How well do first-principles methods describe mohite (Cu2SnS3)?

Formation energy. Experiment gives -263.8 kJ/mol, or -0.4557 eV/atom (formation enthalpy, powder, measured enthalpy of 2CuS + SnS reaction) and -264 kJ/mol, or -0.456 eV per atom (formation enthalpy, from its formation enthalpy from sulphides). Calculations give -0.412 eV/atom with vdW-DF2, -0.445 eV/atom with B3LYP, -0.445 eV/atom with PBE0, -0.444 eV/atom with DFT (LDA), -0.339 eV/atom with PET-OMat-S (machine-learned potential), -0.422 eV/atom with DFT-r2SCAN, -0.329 eV/atom with PBE+D3, -0.336 eV/atom with DFT-PBE, -0.371 eV/atom with DFT-PBEsol, -0.438 eV/atom with DFT-HSE06, -0.426 eV/atom with r²SCAN+rVV10, -0.375 eV/atom with vdW-DF3-opt2, -0.435 eV/atom with HSE06, corrected for spin-orbit coupling and -0.281 eV/atom with RPBE.

Volume. Experiment gives 20.06 Å³/atom (293 K, diffraction) and 20.11 Å³/atom (diffraction). Calculations give 20.61 Å³/atom with DFT-PBE, 19.59 Å³/atom with PET-OMat-S+D3(BJ) (machine-learned potential), 20.31 Å³/atom with PBE0, 20.26 Å³/atom with rev-vdW-DF2, 20.33 Å³/atom with DFT-HSE06, 19.01 Å³/atom with PBEsol+D3(BJ), 19.45 Å³/atom with MACE-MPA-0+D3(BJ) (machine-learned potential), 22.74 Å³/atom with vdW-DF2, 20.46 Å³/atom with SevenNet-l3i5 (machine-learned potential), 20.82 Å³/atom with PW91, 18.93 Å³/atom with DFT (LDA), 20.15 Å³/atom with vdW-DF3-opt2, 19.98 Å³/atom with DFT-r2SCAN and 19.56 Å³/atom with DFT-PBEsol.

Lattice thermal conductivity at 300 K. Measurements give 2.38 W/(m K) (thermal conductivity, polycrystal, 94% dense, 323 K, less the electrons' part, laser flash). Calculations give 5.9 W/(m K) with DFT-r2SCAN.

Density. Measurements give 4.708 g/cm³ (monoclinic, X-ray density). Calculations give 4.8 g/cm³ with r²SCAN+rVV10, 4.839 g/cm³ with DFT-PBEsol, 4.83 g/cm³ with HSEsol, 4.999 g/cm³ with DFT (LDA), 4.4 g/cm³ with B3LYP, 4.74 g/cm³ with DFT-r2SCAN and 4.592 g/cm³ with DFT-PBE.